Simulation summary

With HSE, we obtain for a (0 1 0)-oriented orthorhombic Cu$_{2}$SiS$_{3}$ surface (Fdd2, #43) (11.0 Å film) an ionization potential of 6.02 eV.
With r²SCAN+D3(BJ)-ATM, we obtain for a Ca dopant on an Y site (Ca$_{Y}$) in monoclinic YCuS$_{2}$ (yttrium copper sulfide) (P2$_{1}$/c, #14) (1 in 8) a calculated widest gap near the Fermi level of 1.620 eV and a calculated gap between filled and empty levels of 0.000 eV.
Calculations on Mg substituting for Ag in AgZn7Ga4 (P-3m1) (1 in 4) with r²SCAN yield a lattice constant a of 2.905 Å, a lattice constant c of 25.75 Å, a mean distance from the doped site to its 12 nearest neighbours of 2.853 Å and a change in volume per atom of 0.369 %.
With SevenNet-l3i5 (machine-learned potential), we obtain for tetragonal Cs$_{2}$AlHF$_{4}$ (P4/mmm, #123) a bulk modulus of 22 GPa.
Calculations on the (1 0 0) surface plane of orthorhombic YWN$_{3}$ (yttrium tungsten nitride) (Ama2, #40) (7.5 Å film) with HSEsol yield a calculated band gap of 3.05 eV.
Calculations on the (11$\bar{2}$0) surface plane of rhombohedral Cr$_{2}$AlC (chromium aluminum carbide) (R3m, #160) (5.6 Å film) with r²SCAN (remark: doubtful) yield a density of states within about 0.2 eV of the Fermi level of 0.477 states/eV per atom, a spin polarisation near the Fermi level of 73.90 % and a largest spin moment on one atom of 2.470 μB.
Calculations on a Co dopant on a Pt site (Co$_{Pt}$) in orthorhombic Mg$_{5}$Rh$_{2}$Pt intermetallic (Pbam, #55) (1 in 4) with optPBE-vdW yield a substitution energy of 2.32 eV.
Calculations on PbGe3SSe3 (Cm) with r²SCAN (remark: doubtful: it relaxed to a cell whose proportions differ from the given one's by over 8%) yield a formation energy of -0.28 eV per atom.
With r²SCAN+D4, we obtain for a neutral vacancy on the Sb sublattice (V$_{Sb}$) (site 2 of 6) in triclinic In$_{4}$Al$_{3}$AsSb$_{6}$ (P1, #1) (28-atom cell, from the pure elements) a formation energy of 3.08 eV.
With PBEsol+DMFT, we obtain for a (10$\bar{1}$0)-oriented γ-MnSe surface (7.2 Å film) (remark: not the ground state) a largest lasting moment of a d shell in the paramagnet of 4.833 μB and a largest instantaneous moment of a d shell of 4.851 μB.
Calculations on orthorhombic Au$_{2}$Ag intermetallic (Pnma, #62) with DFT-LDA yield a density of states within about 0.4 eV of the Fermi level of 0.269 states/eV per atom.
With DFT-LDA, we obtain for a sheet of orthorhombic Sb2Se3 (Pnma) (1 layer) an ionization potential of 5.24 eV. As measured, Sb2Se3 (orthorhombic, Pbnm setting, Pnma) has an ionisation energy of 5.13 eV ((100) face, XPS valence band edge and secondary electron cut-off).
With r²SCAN, we obtain for the (110) surface of Y5Bi4S (I4/m) (13.6 Å film) a work function of 3.79 eV.
Calculations on 6R-TaS2 (R3m) with r²SCAN+D3(BJ) yield a density of states within about 0.4 eV of the Fermi level of 0.517 states/eV per atom.
With GGA-PBEsol, we obtain for a Hf dopant on a Ca site (Hf$_{Ca}$) (6-fold site) in orthorhombic Ca$_{3}$Zn intermetallic (Cmcm, #63) (1 in 18) a lattice constant a of 3.995 Å, a lattice constant b of 12.74 Å, a lattice constant c of 9.828 Å, a mean distance from the doped site to its 2 nearest neighbours of 2.737 Å and a change in volume per atom of -4.242 %.
With GGA-PBEsol, we obtain for Au substituting for Mg in Rb3MgH5 (I4/mcm) (1 in 4) a net spin moment of the cell of 1 μB and a largest spin moment on one atom of 0.093 μB.
Calculations on a (1 0 0)-oriented tetragonal Sr$_{2}$ScO$_{3}$Cl surface (P4/nmm, #129) (6.1 Å film) with GGA-PBEsol yield a surface energy of 0.86 J/m².
With r²SCAN, we obtain for the (0 1 0) surface plane of orthorhombic Ta$_{5}$Ru$_{6}$Pt intermetallic (Immm, #71) (10.2 Å film) a surface energy of 2.59 J/m².
With GGA-PBEsol, we obtain for trigonal Mn$_{6}$CN$_{2}$ (P$\bar{3}$1m, #162) a density of states within about 0.2 eV of the Fermi level of 0.815 states/eV per atom, a spin polarisation near the Fermi level of 11.49 %, a shear modulus (Hill average) of 109.7 GPa, a Young's modulus (Hill average) of 286.9 GPa, an elastic constant C11 of 370.6 GPa and an elastic constant C12 of 177.0 GPa.
Calculations on a Ni dopant on a Si site (Ni$_{Si}$) (10-fold site) in orthorhombic RuIr$_{3}$Si$_{2}$ (ruthenium iridium silicide) (Pmc2$_{1}$, #26) (12.5% Ni) with GGA-PBEsol yield a density of states within about 0.4 eV of the Fermi level of 0.678 states/eV per atom.
Calculations on an Au dopant on an Ir site (Au$_{Ir}$) in D019 MoIr$_{3}$ (1 in 18) with HSE yield a density of states within about 0.4 eV of the Fermi level of 0.503 states/eV per atom.
With HSE, we obtain for Hf2TiMoN2 (Amm2) (remark: doubtful: it includes the strain energy of another functional's geometry) a formation energy of -1.09 eV per atom.
With EV93, we obtain for a Fe dopant on a Mo site (Fe$_{Mo}$) in alpha-MoO$_{3}$ (12.5% Fe) a net spin moment of the cell of 2 μB and a largest spin moment on one atom of 1.525 μB.
Calculations on the (110) surface of Ba2Sr8Mg (C2/m) (18.2 Å film) with r²SCAN yield a calculated band gap of 0.00 eV.
Calculations on a (1 1 0)-oriented tetragonal Ti$_{5}$CN$_{4}$ surface (I4/mmm, #139) (4.2 Å film) with r²SCAN yield a surface energy of 1.64 J/m².
Calculations on tetragonal CsKAg$_{2}$F$_{6}$ (cesium potassium silver fluoride) (I422, #97) with GGA-PBEsol yield a density of states within about 0.4 eV of the Fermi level of 0.263 states/eV per atom and an energy of mixing from CsAgF3 and KAgF3 in the I4/mcm structure of 3.400 meV/atom.
With DFT-LDA, we obtain for ZrPt2Se5Te (Cm) a calculated band gap of 0.42 eV.
With HSE, we obtain for a neutral vacancy on the Ga sublattice (V$_{Ga}$) (site 1 of 3) in tetragonal Ba$_{2}$ZnIn$_{3}$Ga$_{4}$ intermetallic (P$\bar{4}$m2, #115) (30-atom cell) a density of states within about 0.4 eV of the Fermi level of 0.306 states/eV per atom.
With vdW-DF2, we obtain for a P dopant on a Se site (P$_{Se}$) (site 1 of 3) in orthorhombic CdHg$_{3}$Se$_{4}$ (cadmium mercury selenide) (Pmn2$_{1}$, #31) (1 in 16) (remark: doubtful) a net spin moment of the cell of 0.451 μB and a largest spin moment on one atom of 0.040 μB.
Calculations on a (010) slab of Bi$_{2}$InSbTe$_{6}$ (about 10 Å thick (on the ordered crystal's own axes)) with HSE yield a density of states within about 0.2 eV of the Fermi level of 0.468 states/eV per atom.
With r²SCAN, we obtain for CsLiBr2 (Immm) a volume of 34.6 Å³ per atom.
Calculations on the (11$\bar{2}$0) surface plane of rhombohedral BaSrCl$_{4}$ (barium strontium chloride) (R$\bar{3}$m, #166) (5.0 Å film) with r²SCAN yield a surface energy of 0.25 J/m².